| Crystal | Space group | System | Method | Remark | Result | experimental value |
|---|---|---|---|---|---|---|
| Bi₂Mg₂Ca | P3̄m1, #164 | -0.5% biaxial strain parallel to (0001) | PBE+D3(BJ) | - | volume 29.3 Å³ per atom | unstrained Bi2Mg2Ca (P-3m1): volume 29.57 Å³/atom (173 K, diffraction) |
| Ni₂Ir₃RuSi₃ | P3m1, #156 | - | r2SCAN | - | volume 14.2 Å³ per atom | - |
| HfGeSi₄N₈ | Pm, #6 | -2.4% biaxial strain parallel to (001) | PBEsol | - | energy relative to the unstrained cell 15.13 meV/atom; mean in-plane stress, positive in tension -8.877 GPa | - |
| Ga₅InN₆ | Cm, #8 | under uniaxial strain of +3% in the [100] direction, other dimensions fixed | PBE+D3(BJ) | - | mean electron mass 0.12 electron masses | - |
| MgZnGe2O6 | Cm | - | r2SCAN | doubtful | hole mass (harmonic mean over directions) 4.463 m_e | - |
| YSc2In3N6 | Cm | - | PBEsol | - | volume 12.3 Å³ per atom | - |
| Cd₂PI | P3m1, #156 | -0.8% biaxial strain parallel to (0001) | LDA | without LO-TO splitting | top optical phonon 303 cm⁻¹ | - |
| Al4Te2SeS | P3m1 | - | HSEsol | - | calculated smallest direct gap 2.025 eV | - |
| AlInN₂ | P3m1, #156 | (0001) biaxial strain, ε_∥ = +1.5%, ε_⊥ = 0 | PW91 | - | calculated band gap 1.05 eV | Al0.5In0.5N (alloy, wurtzite, P63mc): optical gap 2.56 eV (film, sputtered on sapphire, degenerate n-type 10^20-10^21 cm-3, Burstein-Moss shifted) |
| SnCuAg₂ | P3m1, #156 | - | r2SCAN | - | volume 18.1 Å³ per atom | - |
| AlIn₃N₂P₂ | P3m1, #156 | - | PBE | - | energy of formation -0.01 eV per atom | - |
| ReIrCu2N6 | R-3 | at 8 GPa | PBEsol | - | volume 9.8 Å³ per atom | - |
| BiSbTe₃ | R3m, #160 | -0.75% biaxial strain parallel to (0001) | PBE+D3(BJ) | doubtful: the gap is so narrow that the bands may be crossed or inverted | calculated band gap 0.13 eV | - |
| In₂Te₃ (indium(III) telluride) | Imm2, #44 | - | PET-OMAD-S (machine-learned potential) | - | volume 34.7 Å³ per atom | In2Te3 (F-43m): volume 35.18 Å³/atom (diffraction) |
| SiGe | P-6m2 | - | GW (G0W0@PBE) | - | calculated smallest direct gap 1.114 eV | - |
| AlGaN2 | R-3m | - | LAK | - | calculated smallest direct gap 3.812 eV | - |
| PdCoGe₂ | P2₁, #4 | at the lattice parameters of RuPdGe₂ | PBE | - | density of states within about 0.2 eV of the Fermi level 0.515 states/eV per atom | - |
| Co₂CuNb | P4/mmm, #123 | - | PBE | - | energy of formation -0.07 eV per atom | - |
| BaCs₂GeI₆ | P4/mmm, #123 | under 1.5 GPa | PBE+D3 | - | volume 48.3 Å³ per atom | - |
| GaInN₂ | Cm, #8 | +0.5% uniaxial deformation along [010] | PBE | - | lattice constant a 12.57 Å; lattice constant b 3.403 Å; lattice constant c 8.038 Å; density 6.375 g/cm³; mean distance to the nearest neighbour 2.020 Å; shortest distance from Ga to its first shell of neighbours 1.960 Å | - |
| CsKMnF4 | I4mm | - | PBEsol | - | density 3.966 g/cm³; mean distance to the nearest neighbour 2.304 Å; lattice constant a 4.265 Å; lattice constant c 13.94 Å; mean distance from the Cs site to its 9 nearest neighbours 3.013 Å | - |
| AlFeLa₂O₆ | Fm3̄m, #225 | - | MACE-MPA-0 (machine-learned potential) | - | bulk modulus 163 GPa | - |
| cubic perovskite strontium titanate | - | +1.6% biaxial strain parallel to (110) | PBE0 | - | calculated band gap 3.95 eV | unstrained SrTiO3 (perovskite, Pm-3m): band gap 3.25 eV (indirect) |
| Nb₅ZrCN₅ | P3m1, #156 | - | PBE | doubtful: it includes the strain energy of another functional's geometry | energy of formation -1.27 eV per atom | - |
| AlN (aluminum nitride) | P6₃/mmc, #194 | under 3 GPa | GW (G0W0@PBE) | - | calculated band gap 3.13 eV | AlN (wurtzite, P63mc) at ambient pressure: band gap 6.2 eV (298 K) |
| AlCrB₃ | Cm, #8 | -1% biaxial strain parallel to (001) | PBEsol | - | lattice constant a 7.238 Å; lattice constant b 2.910 Å; lattice constant c 4.744 Å; density 4.205 g/cm³; mean distance to the nearest neighbour 1.929 Å; shortest distance from Al to its first shell of neighbours 2.208 Å | - |
| Ni₂CaAs₂O₈ | R3̄, #148 | - | r2SCAN | - | largest spin moment on one atom 1.690 μB | - |
| K₂SbNbO₆ | Fm3̄m, #225 | - | r2SCAN | - | mean electron mass 0.34 electron masses | - |
| PtVTe₄ | P2/m, #10 | under 2 GPa | PBEsol | - | longest distance from Pt to its first shell of neighbours 2.718 Å; change in volume -3.512 % | - |
| Cu₃Co₅ | Fmm2, #42 | - | MEAM (force field) | - | bulk modulus 192 GPa | - |
| GeSi₂N₄ | Cc, #9 | -0.75% biaxial strain parallel to (001) | PBEsol | - | mean electron mass 0.58 electron masses | - |
| Ni₂CoMo | F4̄3m, #216 | - | EAM (force field) | - | bulk modulus 154 GPa | - |